First-principles data

## B2 AlRu
PBEsol results
remark: without LO-TO splitting
ω_max(Γ): 322 cm^-1

## RuCo₂Ni₂Si₁₀ in R3m
PET-OMat-S (machine-learned potential) results
remark: without LO-TO splitting
ω_max(Γ): 379 cm^-1

## RuIr in P-6m2, -3.6% biaxial strain in the (0001) plane
PBE results
remark: without LO-TO splitting
ω_max(Γ): 211 cm^-1

## Cd4HgS5 in Imm2, +3% biaxial strain in the (001) plane
PET-MAD-S 1.6+D3(BJ) (machine-learned potential) results
remark: without LO-TO splitting
ω_max(Γ): 292 cm^-1

## Ga₃As₂Bi in I4̄m2
LDA results
remark: without LO-TO splitting
ω_max(Γ): 248 cm^-1

## BaBiO₂Cl in Cmcm, with the lattice vectors of PbBiO₂Cl
LDA results
remark: without LO-TO splitting
ω_max(Γ): 590 cm^-1

## InBi in P4/nmm, +2.4% uniaxial strain along [001]
PBE+D3(BJ) results
remark: doubtful: the pseudopotential, basis or grid may have caused an error; without LO-TO splitting
ω_max(Γ): 126 cm^-1

## Zn₂TiGeO₆ in R3
rigid-ion Morse (force field) results
remark: without LO-TO splitting
ω_max(Γ): 854 cm^-1

## B₃PAs₂ in Imm2, +2.4% (100) biaxial strain, out-of-plane dimension fixed
rev-vdW-DF2 results
remark: without LO-TO splitting
ω_max(Γ): 708 cm^-1

## Al3P2As in P3m1
LDA results
remark: without LO-TO splitting
ω_max(Γ): 442 cm^-1

## SiO2 in Fd-3m, +1% biaxial strain in the (111) plane, other dimensions held
PET-OMAD-S+D3(BJ) (machine-learned potential) results
remark: without LO-TO splitting
ω_max(Γ): 1155 cm^-1
measured: unstrained SiO2 (rutile (stishovite), P42/mnm): highest zone-centre phonon = 967 cm⁻¹ (Raman scattering)

## CdMnS₂ in P3m1, with the lattice vectors of CdMnSe₂
PBE results
remark: without LO-TO splitting
ω_max(Γ): 236 cm^-1

## LuBi₂ in Cmce
MACE-MPA-0 (machine-learned potential) results
remark: without LO-TO splitting
ω_max(Γ): 92 cm^-1

## SnSi₇ in P4̄3m, +1% (001) biaxial strain, out-of-plane dimension fixed
MACE-MPA-0 (machine-learned potential) results
remark: without LO-TO splitting
ω_max(Γ): 411 cm^-1

## antifluorite Rb₂Se, +2.4% (110) biaxial strain, out-of-plane dimension fixed
PBE results
remark: without LO-TO splitting
ω_max(Γ): 87 cm^-1

## Ni₂MoWSi₈ in C222
MACE-MPA-0 (machine-learned potential) results
remark: doubtful: it relaxed to a cell whose proportions differ from the given one's by over 8%; without LO-TO splitting
ω_max(Γ): 336 cm^-1